Formula & Space group & System & Functional & Remark & Highest Γ-point phonon frequency [cm⁻¹] & lab value \\
\hline
epsilon-indium sulfide & - & - & r²SCAN & without LO-TO splitting & 341 & In2S3 (tetragonal defect spinel, I41/amd): highest zone-centre phonon 367 cm⁻¹ (Raman scattering) \\
Al$_4$As$_4$HgSe & R3m, rhombohedral & - & HSE06 & without LO-TO splitting & 396 & - \\
NaSbSe$_2$ & R$\bar{3}$m, rhombohedral & (11$\bar{2}$0) biaxial strain, ε$_∥$ = +1.5%, ε$_⊥$ = 0 & Hartree-Fock & without LO-TO splitting & 201 & - \\
BaGa$_2$In$_2$ & I4/mmm, tetragonal & P = 4 GPa & GGA-PBEsol & without LO-TO splitting & 242 & - \\
tellurium dioxide (TeO$_2$) & P4$_2$/mbc, tetragonal & - & rVV10 & without LO-TO splitting & 743 & TeO2 (P41212): highest zone-centre phonon 786 cm⁻¹ (at 85 K, by Raman scattering, on a single crystal) \\
Ca$_4$Fe & Pm$\bar{3}$m, cubic & constrained to the Ca$_4$Pt lattice & HSE06 & without LO-TO splitting & 230 & - \\
HfIr$_3$ & Pm$\bar{3}$m, cubic & P = 2 GPa & HSE12 & without LO-TO splitting & 185 & - \\
Ag$_2$CaGe$_2$ & I4/mmm, tetragonal & +1% [110] uniaxial strain & PET-MAD-S 1.6 (machine-learned potential) & without LO-TO splitting & 264 & - \\
lanthanum hafnate (La$_2$Hf$_2$O$_7$) & C2/m, monoclinic & - & GGA-PBEsol & without LO-TO splitting & 789 & La2Hf2O7 (pyrochlore, Fd-3m): highest zone-centre phonon 755 cm⁻¹ (powder, highest Raman-active mode, F2g, Raman spectroscopy) \\
NPdTi$_2$ & R3m, rhombohedral & - & PET-OMAD-S (machine-learned potential) & without LO-TO splitting & 632 & - \\
ordered Cd$_{0.5}$Hg$_{0.5}$Se$_{0.5}$Te$_{0.5}$ & Pmm2, orthorhombic & - & GGA-PBEsol & without LO-TO splitting & 170 & - \\
Sc2YAlN4 & P4mm & - & GGA-PBEsol & doubtful: two programs disagree under PBEsol; without LO-TO splitting & 742 & - \\
In$_2$LaNiSi & Imm2, orthorhombic & - & MACE-MPA-0 (machine-learned potential) & without LO-TO splitting & 290 & - \\
S$_4$SiTe & P2/m, monoclinic & - & PET-MAD-S 1.6+D3(BJ) (machine-learned potential) & without LO-TO splitting & 430 & - \\
Cu$_2$MgY & Fm$\bar{3}$m, cubic & - & SevenNet-l3i5 (machine-learned potential) & without LO-TO splitting & 215 & - \\
ordered Ga$_{0.5}$Al$_{0.5}$O & R$\bar{3}$m, rhombohedral & +2.4% [1$\bar{1}$00] uniaxial strain & HSE06 & without LO-TO splitting & 722 & - \\